First-principles data

* W2Ta2Si3Ge (Pmm2): MS2 cell volume per atom 15.2 A^3/atom
* NbWSe<sub>2</sub>Te<sub>2</sub> (P3m1, No. 156), (0001) in-plane biaxial strain of -3%: optB88-vdW cell volume per atom 23.9 A^3/atom
* B20 CoSi (P213): GGA-PBE cell volume per atom 10.9 A^3/atom
* PbZrO<sub>2</sub>Se (P4/mmm, No. 123), at a pressure of 5 GPa: GGA-PBEsol cell volume per atom 17.8 A^3/atom
* Ba3Cd2As4 (C2/m): GGA-PBE cell volume per atom 30.8 A^3/atom; vs experiment: volume 29.56 Å³/atom (296 K, diffraction)
* Ti<sub>3</sub>NbSi<sub>2</sub>Ge<sub>2</sub> (Pmmm, No. 47), at a pressure of 4 GPa: MACE-MPA-0 (machine-learned potential) cell volume per atom 15.3 A^3/atom
* In<sub>2</sub>Al<sub>2</sub>PAs<sub>3</sub> (R3m, No. 160): PET-OMat-S (machine-learned potential) cell volume per atom 25.7 A^3/atom
* K2O6BrCl (R3m), +2.4% uniaxial strain along [1-100]: GGA-PBEsol cell volume per atom 16.9 A^3/atom
* Mn<sub>2</sub>AlAs<sub>3</sub> (P-6m2, No. 187), at a pressure of 3 GPa: GGA-PBEsol cell volume per atom 15.9 A^3/atom
* Sn2ScTaO6 (Fm-3m): MACE-MPA-0 (machine-learned potential) cell volume per atom 13.6 A^3/atom
* wurtzite BeO (P63mc), +1% biaxial strain in the (0001) plane: LDA cell volume per atom 6.7 A^3/atom; vs experiment: unstrained BeO (P63mc): volume 6.90 Å³/atom (diffraction)
* K<sub>2</sub>TaCl<sub>6</sub> (potassium hexachlorotantalate(IV)) (Fm-3m, No. 225): GGA-PBEsol cell volume per atom 25.7 A^3/atom; vs experiment: volume 27.72 Å³/atom (293 K, diffraction)
* Cu4In (P-6m2): PET-OMat-S (machine-learned potential) cell volume per atom 14.4 A^3/atom
* LiGaSe<sub>2</sub> (LGSe) (I-42d, No. 122): GGA-PBEsol cell volume per atom 23.0 A^3/atom; vs experiment: LiGaSe2 (Pna21): volume 22.98 Å³/atom (diffraction)
* Ga<sub>2</sub>PBi (R3m, No. 160), uniaxial strain ∥ [0001]: -2%: SevenNet-l3i5 (machine-learned potential) cell volume per atom 26.0 A^3/atom
* LaAl<sub>3</sub>O<sub>6</sub> (P3m1, No. 156): MACE-MPA-0 (machine-learned potential) cell volume per atom 12.1 A^3/atom
* In3AlN4 (Cm): GFN1-xTB (tight binding) cell volume per atom 16.1 A^3/atom
* Si<sub>5</sub>C<sub>3</sub> (P-43m, No. 215): Tersoff (force field) cell volume per atom 12.5 A^3/atom
* GeSiO3 (Amm2): r²SCAN cell volume per atom 11.5 A^3/atom
* MnRuO3 (R3c), -2% biaxial strain in the (0001) plane: GGA-PBE cell volume per atom 10.2 A^3/atom
* Ba<sub>2</sub>TaSnO<sub>6</sub> (P4/mmm, No. 123): MACE-MPA-0 (machine-learned potential) cell volume per atom 15.0 A^3/atom
* In<sub>2</sub>GaAl<sub>2</sub>P<sub>5</sub> (Cm, No. 8), (001) in-plane biaxial strain of -2%: GGA-PBE cell volume per atom 22.4 A^3/atom
* MnCo<sub>2</sub>NiAl<sub>4</sub> (Pmmm, No. 47), P4/mmm ordering: GGA-PBEsol cell volume per atom 11.6 A^3/atom
* ordered Mg<sub>0.5</sub>Zn<sub>0.5</sub>O (P4/mmm, No. 123), (001) in-plane biaxial strain of +1.5%: WC cell volume per atom 9.7 A^3/atom